PBEsol+SOC run on tetragonal MnTiO4 (100) surface (I-4m2, #119), 5.6 Å thick layer (remark: doubtful: it includes the strain energy of another functional's geometry) finished: surface energy = 0.87 J/m2
rVV10 run on OsClBr3 (Cc), neutral Cl-on-Br antisite (site 2 of 3), 30-atom cell finished: net spin moment of the cell = 12 μB, largest spin moment on one atom = 1.176 μB
HSE06 run on rhombohedral GaHgSbTe (11-20) surface (R3m, #160), 6.6 Å thick layer finished: theoretical smallest direct gap = 1.256 eV
PBEsol run on rhombohedral Sn3Au2LiSr3 (R32, #155) finished: volume = 26.2 Å³/atom
r²SCAN run on monoclinic VTiO3 (100) surface (P2_1/m, #11), 9.1 Å thick layer (remark: doubtful: the cells may be in different spin or electronic states, so their differences needn't come from the stated change) finished: surface energy = 1.20 J/m2
MACE-MPA-0 (machine-learned potential) run on rutile tin dioxide (P4_2/mnm, #136) finished: volume = 12.5 Å³/atom; vs experiment: volume 11.91 Å³/atom (diffraction)
HSE06 run on tetragonal Pd4RhCa5 (P4/mmm, #123) (remark: doubtful: it includes the strain energy of another functional's geometry) finished: energy of formation = -0.67 eV/atom
SevenNet-l3i5 (machine-learned potential) run on orthorhombic Sn2AuNi (001) surface (Pmmn, #59), 9.0 Å thick layer finished: surface energy = 0.50 J/m2